Simulation summary

Formula  Symmetry  Functional  Result  measured
Rb3NbO8  I-42m  PBE  density 3.719 g/cm3; average distance from each atom to its closest neighbor 1.895 Å; a 7.182 Å; cell parameter along the c axis 8.264 Å; d_avg (Rb site to first-shell neighbours) 2.925 Å  a = 7.061, c = 8.063 Å (single crystal, single-crystal X-ray diffraction)
CdZn3SSe3  R3m  GLLB-SC  electron effective mass m* 0.13 mₑ  -